Crystal; Space group; Case; Functional; Remark; Result; experiment
Zr4CO3; P2/m, monoclinic; -; WC; -; density of states within about 0.2 eV of the Fermi level 0.330 states/eV per atom; -
zinc-blende ZnS; F-43m; +1.6% biaxial strain in the (110) plane; PET-MAD-S 1.6 (machine-learned potential); -; "lowest optical phonon at the zone centre (negative if imaginary) 264.0 cm⁻¹; mean lattice thermal conductivity at 300 K 34.70 W/(m K); mean lattice thermal conductivity at 300 K with a single isotope of each element 37.92 W/(m K)"; unstrained ZnS (sphalerite, F-43m): thermal conductivity 26.6 W/(m K)
ScBrCl2; P1, triclinic; -; rVV10; -; calculated band gap 2.94 eV; -
BAl3P3Sb; Pmm2, orthorhombic; -; PET-MAD-S 1.6 (machine-learned potential); -; lowest optical phonon at the zone centre (negative if imaginary) 70.91 cm⁻¹; -
Li2SiSe3; Imm2, orthorhombic; -; LDA; -; hole mass (harmonic mean over directions) 0.798 m_e; -
lutetia (Lu2O3); C2/m, monoclinic; -; HSE06; -; calculated band gap 5.51 eV; Lu2O3 (Ia-3): band gap 5.79 eV (optical spectra)
PS2; C2/m, monoclinic; -; AFQMC; -; cohesive energy 3.127 eV/atom; -
ZrSn2Se4Te2; P3m1, trigonal; -0.75% biaxial strain in the (0001) plane; r2SCAN+D3(BJ); -; volume 27.7 Å³/atom; -
carbon dioxide (CO2); P42/mnm, tetragonal; at 2 GPa; HSE06+D3; -; "lattice constant a 4.091 Å; lattice constant c 4.612 Å; density 1.894 g/cm³; mean distance to the nearest neighbour 1.161 Å; shortest distance from O to its first shell of neighbours 1.161 Å; longest distance from O to its first shell of neighbours 1.161 Å"; CO2 (solid, Pa-3) at ambient pressure: density 1530 kg/m³ (194 K)
intermetallic MgPt2Ga; P4/mmm, tetragonal; -; OFR2; -; density of states within about 0.2 eV of the Fermi level 0.227 states/eV per atom; -
Ba4CoCuAg2N2; I4/mmm; -; HSE06; -; density of states within about 0.2 eV of the Fermi level 0.404 states/eV per atom; -
intermetallic ZrHf2Ru; P4mm, tetragonal; -; HSE06; -; lowest optical phonon at the zone centre (negative if imaginary) 95.80 cm⁻¹; -
Ba2HfPtO6 (barium hafnium platinum oxide); Fm-3m, cubic; -; r2SCAN; -; volume 13.7 Å³/atom; -
Fr2Cs3NaH6 (francium cesium sodium hydride); Cm, monoclinic; -; r2SCAN+SOC; -; volume 29.5 Å³/atom; -
Ta2O5; C2/m; +1% biaxial strain in the (100) plane; r2SCAN; -; volume 17.8 Å³/atom; unstrained Ta2O5 (Pmmm): volume 12.73 Å³/atom (diffraction)
Zn2In2O5 (zinc indium oxide); R3m, rhombohedral; -; mBJ; -; calculated band gap 2.52 eV; Zn2In2O5 (phase not stated): band gap 2.9 eV (3.6e+20 carriers per cm³)
Al2PSb; R3m; at 2 GPa; r2SCAN; -; change in volume -2.715 %; -
Pd5ZnAs (palladium zinc arsenide); P4/mmm, tetragonal; -; vdW-DF3-opt1; -; density of states within about 0.2 eV of the Fermi level 0.416 states/eV per atom; -
Rh5Co; P4/mmm; -; optB88-vdW; doubtful: it includes the strain energy of another functional's geometry; formation energy 0.05 eV/atom; -
Sr2ScRuO6 (strontium scandium ruthenium oxide); Fm-3m, cubic; -; mBEEF; not the ground state; magnetic moment 0.30 μB/atom; -
half-Heusler ScPtSn; -; -; r2SCAN; -; formation energy -1.12 eV/atom; -
Ga2Al2B3P7; Imm2; -; SevenNet-0 (machine-learned potential); without LO-TO splitting; highest zone-center phonon 575 cm-1; -
ZrGeS2Se2; P-3m1, trigonal; -; rVV10; -; "density 4.539 g/cm³; mean distance to the nearest neighbour 2.606 Å; lattice constant a 3.686 Å; lattice constant c 12.00 Å; mean distance from the Zr site to its 6 nearest neighbours 2.587 Å"; -
Ba2LaTaSe6 (barium lanthanum tantalum selenide); R-3, rhombohedral; -; HSE06; -; lowest optical phonon at the zone centre (negative if imaginary) 17.49 cm⁻¹; -
Bi3InSe3Te3; R3m, rhombohedral; -; r2SCAN+D3(BJ); -; "density 7.280 g/cm³; mean distance to the nearest neighbour 2.948 Å; lattice constant a 4.239 Å; lattice constant c 59.88 Å; mean distance from the In site to its 6 nearest neighbours 3.000 Å"; -
NbW3CN3; Pmm2; -; LDA; -; density of states within about 0.2 eV of the Fermi level 0.379 states/eV per atom; -
intermetallic MnAu5; P-62m, hexagonal; at 6 GPa; r2SCAN; -; change in volume -3.763 %; -
InGaAlAs3 (indium gallium aluminum arsenide); Pmm2, orthorhombic; -; r2SCAN; -; hole mass (harmonic mean over directions) 0.164 m_e; -
intermetallic V2Ga3; C2/m, monoclinic; -; PBEsol; -; volume 14.1 Å³/atom; -
InGaPAs; P3m1, trigonal; -; MACE-MPA-0 (machine-learned potential); without LO-TO splitting; highest zone-center phonon 337 cm-1; -
K3InBr4 (potassium indium bromide); I4/mmm, tetragonal; +3.6% biaxial strain in the (001) plane, other dimensions held; GW (G0W0@PBEsol); -; calculated band gap 4.16 eV; -
Ba3BN3; P4/mmm; -; HSE06; -; electron effective mass 0.44 m_e; -